Calculated properties

In12Ga4P4As11Te (space group P3m1) by DFT-r2SCAN → lattice parameter a 8.492 Å, unit cell dimension c 13.83 Å
IrN2 (space group P21/c), Ru substituting for Ir, 1 in 12 by DFT-r2SCAN → lattice parameter a 4.842 Å, length of lattice vector b 4.897 Å, unit cell dimension c 4.880 Å, average distance from the impurity site to the 6 nearest atoms 2.069 Å, volume change per atom -0.094 %
Al5As5In2P2 (space group R3m, No. 160), As-site S (S_As) (site 1 of 5), substituted fraction x = 1/20 by DFT-r2SCAN → lattice parameter a 4.059 Å, unit cell dimension c 69.41 Å, average distance from the impurity site to the 4 nearest atoms 2.478 Å, volume change per atom -0.435 %
CoMo3V4 (space group P4/mmm, No. 123), Mo-site Ta (Ta_Mo) (8-fold site), substituted fraction x = 1/12 by DFT-r2SCAN → lattice parameter a 3.040 Å, unit cell dimension c 11.99 Å, average distance from the impurity site to the 8 nearest atoms 2.685 Å, volume change per atom 0.561 %
Ag5Al3, slab cut parallel to the (100) plane, film thickness ca. 9 Å, Miller indices {103} referred to the underlying tetragonal lattice by DFT-PBEsol → lattice parameter a 2.958 Å, length of lattice vector b 9.433 Å, average nearest-neighbor distance ⟨d_NN⟩ 2.672 Å, thickness between the outermost atoms 8.568 Å
Al3AuRh2Zr3 (space group P-62m, No. 189) by DFT-r2SCAN → lattice parameter a 7.265 Å, unit cell dimension c 3.477 Å
Cu2FrRbTe2 (space group Cm, No. 8), Cu-site Ag (Ag_Cu) (site 1 of 2), substituted fraction x = 1/12 by DFT-HSE06 → lattice parameter a 14.56 Å, length of lattice vector b 4.471 Å, unit cell dimension c 6.807 Å, average distance from the impurity site to the 5 nearest atoms 2.736 Å, volume change per atom 0.959 %
BiSb4Sn5 (space group Fmmm, No. 69), Sn-site As (As_Sn) (next to 1 Bi and 5 Sb), substituted fraction x = 1/15 by DFT-r2SCAN → lattice parameter a 6.145 Å, length of lattice vector b 6.200 Å, unit cell dimension c 30.89 Å, volume change per atom 0.018 %
As2BiSb (space group R3m, No. 160), As-site Te (Te_As) (next to 3 Sb), substituted fraction x = 1/14 by r2SCAN+D3(BJ) → lattice parameter a 4.048 Å, unit cell dimension c 23.98 Å, average distance from the impurity site to the 3 nearest atoms 2.970 Å, volume change per atom 0.983 %
C5Ta3Zr2 (space group C2/m, No. 12) by DFT-r2SCAN → lattice parameter a 5.570 Å, length of lattice vector b 3.216 Å, unit cell dimension c 13.31 Å
Al2BaSn2 (space group I4/mmm, No. 139) by DFT-PBEsol → lattice parameter a 4.669 Å, unit cell dimension c 12.35 Å, D_calc 5.287 g cm⁻³, average nearest-neighbor distance ⟨d_NN⟩ 2.960 Å, minimum interatomic distance 2.786 Å
tetragonal strontium hafnium oxide, Hf-site Re (Re_Hf), substituted fraction x = 1/8 by DFT-HSE06 → lattice parameter a 5.728 Å, unit cell dimension c 8.253 Å, average distance from the impurity site to the 6 nearest atoms 2.028 Å, volume change per atom -1.031 %
Ti2MnIr2CuGa2 (space group P-4m2) by DFT-r2SCAN → lattice parameter a 4.230 Å, unit cell dimension c 6.089 Å
Co3Si (space group I4/mcm, No. 140) by DFT-PBEsol → lattice parameter a 4.765 Å, unit cell dimension c 7.243 Å
Mg3HgTe4 (space group P-43m), In substituting for Hg, 1 in 4 by DFT-r2SCAN → lattice parameter a 6.514 Å, average distance from the impurity site to the 4 nearest atoms 2.942 Å, volume change per atom 1.047 %
In5La3Ni (space group P31m, No. 157) by DFT-r2SCAN → lattice parameter a 7.686 Å, unit cell dimension c 4.664 Å
β1-trinickel silicide, Ni-site Li (Li_Ni), substituted fraction x = 1/24 by DFT-r2SCAN → lattice parameter a 3.466 Å, average distance from the impurity site to the 12 nearest atoms 2.453 Å, volume change per atom 0.107 %
strontium dialuminate (SrAl4O7) (space group C2/c, No. 15), Sr-site Ba (Ba_Sr), substituted fraction x = 1/4 by DFT-r2SCAN → lattice parameter a 13.10 Å, length of lattice vector b 9.086 Å, unit cell dimension c 5.568 Å, average distance from the impurity site to the 7 nearest atoms 2.722 Å, volume change per atom 1.462 %
4Hb-tantalum disulphide, Ta-site Pt (Pt_Ta) (site 1 of 2), substituted fraction x = 1/12 by r2SCAN+D3(BJ) → lattice parameter a 3.351 Å, unit cell dimension c 23.80 Å, average distance from the impurity site to the 6 nearest atoms 2.419 Å, volume change per atom 0.673 %
Ge6SSe2Te3 (space group P1, No. 1) by DFT-PBEsol → lattice parameter a 4.021 Å, length of lattice vector b 6.956 Å, unit cell dimension c 10.88 Å
WCl4 (space group C2/m) by r2SCAN+rVV10 → lattice parameter a 11.73 Å, length of lattice vector b 6.435 Å, unit cell dimension c 8.111 Å; vs expt.: a = 11.782, b = 6.475, c = 8.062 Å (single crystal, single-crystal X-ray diffraction, on the paper's own axes)
layered lithium niobite, Nb-site Ru (Ru_Nb), substituted fraction x = 1/8 by DFT-r2SCAN → lattice parameter a 2.923 Å, unit cell dimension c 10.40 Å, average distance from the impurity site to the 6 nearest atoms 2.253 Å, volume change per atom 0.496 %
Ir3RuSi2 (space group Pmc21, No. 26), Si-site Ni (Ni_Si) (10-fold site), dopant: Ni, 12.5% by DFT-r2SCAN → lattice parameter a 3.998 Å, length of lattice vector b 7.571 Å, unit cell dimension c 5.263 Å, average distance from the impurity site to the 10 nearest atoms 2.607 Å, volume change per atom -0.390 %
AsBa3Sr (space group R-3m, No. 166), Ba-site K (K_Ba), substituted fraction x = 1/21 by DFT-r2SCAN → lattice parameter a 9.268 Å, unit cell dimension c 11.30 Å, average distance from the impurity site to the 2 nearest atoms 3.388 Å, volume change per atom -0.080 %